DFT results

* perovskite-type YRh3B (space group Pm-3m): r²SCAN computed VBM–CBM gap 0.00 eV [expt.: band gap = 0 eV (a metal, no gap)]